DFT results

| Compound | Space group | System | Method | Remark | Result | lab value |
|---|---|---|---|---|---|---|
| YRe$_{2}$SiB | Cmcm | - | MACE-MPA-0 (machine-learned potential) | - | cell volume per atom 16.2 Å³ per atom | - |
| TiO$_{2}$ (titanium dioxide) | P3$_{1}$21 | (10$\bar{1}$1) surface, film thickness 7.8 Å | HSE06 | - | electron affinity χ 4.05 eV | TiO2 (phase not stated): electron affinity = 4.2 eV (approximate, solar cell photoanode) |
| ordered Sc$_{0.5}$Ga$_{0.5}$N | Pmmn | (010) surface, film thickness 9.0 Å | HSE06 | - | ionization potential (IP) 4.77 eV | - |
| Cu$_{2}$NI | I$\bar{4}$m2 | - | LDA | - | electronic density of states near the Fermi level (within about 0.2 eV) 0.668 states/eV per atom; ⟨v$_{F}$⟩ 3.562 10⁵ m/s | - |
| Td-tantalum iridium telluride | - | free-standing 2D crystal, layer count 2 | r2SCAN+D3(BJ) | - | vacuum work function 4.51 eV | - |
| 2H-tin disulfide | P$\bar{3}$m1 | free-standing 2D crystal, 1 ML | LDA | - | calculated VBM–CBM gap 1.40 eV | SnS2 (P-3m1): band gap = 2.27 eV (monolayer) |
| trigonal Te | P3221 | - | rev-vdW-DF2 | - | lattice parameter a 4.395 Å; lattice parameter c 6.006 Å | a = 4.457, c = 5.927 Å (hexagonal) |
| InOBr | Pmmn | S substituting for Br, 25% S | PBE+D3(BJ) | - | total magnetic moment per cell 1 Bohr magnetons; max. atomic spin moment m$_{s}$ 0.446 Bohr magnetons | - |
| alpha-CsReO4 | I41/amd | - | PBEsol | - | cell volume per atom 21.2 Å³ per atom | - |
| Ga3Al2P5 | R3m | (11-20) surface, 5.8 Å film | PBE | - | ionization potential (IP) 5.56 eV | - |
| ordered YSc$_{0.5}$In$_{0.5}$N$_{2}$ | C2/m | Sn$_{In}$ center, 1/4 substitution | PBEsol | - | lattice parameter a 10.92 Å; lattice constant b 3.334 Å; lattice parameter c 5.796 Å; average bond length at the dopant site (6 nearest neighbors) 2.293 Å; atomic volume change ΔΩ/Ω$_{0}$ -0.518 % | - |
| ordered Hf$_{0.5}$Ti$_{0.5}$O$_{2}$ | P2/c | - | PBE | - | cell volume per atom 11.4 Å³ per atom | - |
| Ag | Fm-3m | Zn substituting for Ag, 1 in 27 | r2SCAN | doubtful | electronic density of states near the Fermi level (within about 0.4 eV) 0.305 states/eV per atom | - |
| RuPtGeSi | P21 | (100) surface, 9.6 Å film | PBEsol | - | vacuum work function 4.67 eV | - |
| In3Ga2AsSb4 | R3m | (11-20) surface, 4.5 Å film | revPBE+D3(BJ) | doubtful: it includes the strain energy of another functional's geometry | γ$_{surf}$ 0.59 J/m² | - |
| Pt$_{3}$NiAl$_{4}$ | R3 | B$_{i}^{0}$ center, -0.5% equibiaxial strain in (0001) ∥ cubic {111}, supercell size: 32 atoms | PBE | - | electronic density of states near the Fermi level (within about 0.4 eV) 0.195 states/eV per atom | - |
| CoPt$_{2}$Cu | Pmmm | - | PBE | - | E$_{form}$ -0.11 eV/atom | - |
| O3-NaTiO$_{2}$ | - | - | PBE | - | lattice parameter a 2.999 Å; lattice parameter c 16.61 Å | a = 3.045, c = 16.262 Å (295 K, powder diffraction) |
| GdInN$_{2}$ | R$\bar{3}$m | (11$\bar{2}$0) surface, film thickness 3.5 Å | PBE | - | γ$_{surf}$ 1.23 J/m² | - |
| GeSi$_{4}$C | P3m1 | In$_{Ge}$ center, at a (0001) biaxial strain of -2% (ordered structure's axes), site fraction 1/4 | PET-OMat-S (machine-learned potential) | - | substitution energy E$_{sub}$ 1.21 eV | - |
| CsPbI$_{2}$Br perovskite | P4/mmm | - | PET-OMAD-S+D3(BJ) (machine-learned potential) | - | cell volume per atom 43.7 Å³ per atom | CsPbI2Br (P21/m): volume = 48.16 Å³/atom (295 K, diffraction) |
| Hf$_{2}$Cd | I4/mmm | (001) surface, film thickness 6.9 Å | LDA | - | electronic density of states near the Fermi level (within about 0.2 eV) 2.049 states/eV per atom | - |
| TiAu$_{2}$ | - | (001) surface slab, around 13 angstroms thick, outermost gold swapped out for silver | PBEsol | doubtful | spin polarisation near the Fermi level 24.25 % | - |
| wurtzite MgO | P63mc | neutral Cu interstitial, 48-atom cell | PBE | - | calculated width of the largest electronic gap close to E$_{F}$ 2.188 eV; calculated HOMO-LUMO energy gap ΔE$_{HL}$ 0.000 eV | undoped MgO (Fm-3m): band gap = 7.8 eV |